Calculated properties

Calculations on LiScTiO4 (Cm, monoclinic) with r²SCANh yield a volume per atom of 10.8 A^3/atom. Calculations on La3Y4Th4 (I4/mmm, tetragonal) with r²SCAN yield a volume per atom of 33.7 A^3/atom. Calculations on Na2CoS2 (P-4m2, tetragonal) with r²SCAN yield a volume per atom of 18.9 A^3/atom. Calculations on ZrSiS (zirconium silicon sulfide) (P4/nmm, tetragonal) with r²SCAN+rVV10 yield a volume per atom of 17.0 A^3/atom. In the lab, it shows a volume of 16.95 Å³/atom (diffraction). With r²SCAN+rVV10, we obtain for Mn3Ni5Be8 (I4/mmm, tetragonal) a volume per atom of 9.2 A^3/atom. Calculations on LuRu3B2 (P6/mmm, hexagonal) with r²SCAN yield a volume per atom of 12.8 A^3/atom. As measured, it has a volume of 12.88 Å³/atom (diffraction). Calculations on Lu3Co14Pd11 (P4/mmm, tetragonal) with PBEsol yield a volume per atom of 13.3 A^3/atom. Calculations on Ca2UOs2 (P4/mbm) with r²SCAN yield a volume per atom of 22.7 A^3/atom. With r²SCAN, we obtain for Ag2ReF6 (P-31m, trigonal) a volume per atom of 15.2 A^3/atom. Calculations on KVCl6 (F-43m, cubic) with r²SCAN+rVV10 yield a volume per atom of 27.0 A^3/atom. Calculations on Re3S2I3Br2 (P-1, triclinic) (spin-restricted) with PBE yield a volume per atom of 37.4 A^3/atom. With r²SCAN+U, we obtain for La4Cr2O4I9 (C2/m, monoclinic) a volume per atom of 33.5 A^3/atom. With PBE, we obtain for LiSrBi (P63/mmc, hexagonal) a volume per atom of 29.9 A^3/atom. With PBE, we obtain for PrCo3B2 (P6/mmm, hexagonal) a volume per atom of 11.4 A^3/atom. Calculations on Lu2YH4 (R-3m, rhombohedral) with r²SCAN yield a volume per atom of 13.9 A^3/atom. Calculations on Co3FeSe8 (R-3) with r²SCAN yield a volume per atom of 16.8 A^3/atom. With r²SCAN, we obtain for TiTaN2 (R-3m, rhombohedral) a volume per atom of 10.1 A^3/atom. Calculations on Pb2HgTiO5 (P4mm, tetragonal) with r²SCAN yield a volume per atom of 15.7 A^3/atom. With r²SCAN, we obtain for NaCoAsO4 (R-3, rhombohedral) a volume per atom of 13.6 A^3/atom. With r²SCAN, we obtain for LiNi2O4 (Imma, orthorhombic) a volume per atom of 9.2 A^3/atom. With r²SCAN, we obtain for LaNi3B (Imma, orthorhombic) a volume per atom of 14.3 A^3/atom. Calculations on CsPbF3 (cesium lead fluoride) (P63/mmc, hexagonal) with HSE06 yield a volume per atom of 26.1 A^3/atom. In the lab, CsPbF3 (Pm-3m) shows a volume of 22.12 Å³/atom (diffraction). With r²SCAN+D4, we obtain for As2S3 (C2) a volume per atom of 24.4 A^3/atom. Measurements on As2S3 (P21/c) find a volume of 23.14 Å³/atom (diffraction). With r²SCAN, we obtain for KSn (C2/c, monoclinic) a volume per atom of 39.8 A^3/atom. Experimentally, KSn (I41/acd) has a volume of 37.84 Å³/atom (diffraction). Calculations on Cu3SbS3 (R3c, rhombohedral) with r²SCAN yield a volume per atom of 19.1 A^3/atom. In the lab, Cu3SbS3 (I-43m) shows a volume of 19.51 Å³/atom (diffraction). With PBE, we obtain for PdPtSi (I-4m2) a volume per atom of 15.7 A^3/atom. Calculations on LiLu2Os3 (P63/mmc, hexagonal) (spin-restricted) with r²SCAN yield a volume per atom of 17.0 A^3/atom. With r²SCAN, we obtain for RbK4AlO4 (Pmmn) a volume per atom of 19.4 A^3/atom. With HSE06, we obtain for Ba4As2O (I4mm, tetragonal) a volume per atom of 33.0 A^3/atom. Calculations on CoTeO3 (Pnma) with r²SCAN+U yield a volume per atom of 12.2 A^3/atom. Calculations on YInO2 (P63mc) (no spin) with PBE yield a volume per atom of 18.2 A^3/atom. Calculations on half-Heusler GdPdBi with PBE yield a volume per atom of 26.0 A^3/atom.